DFT results

Crystal  Theory  Lattice parameter a [Å]  b [Å]  Cell length c [Å]  measured
thio-LISICON Li4GeS4  SCAN  14.024  7.726  6.157  a = 14.034, b = 7.755, c = 6.15 Å (diffraction, on the paper's own axes)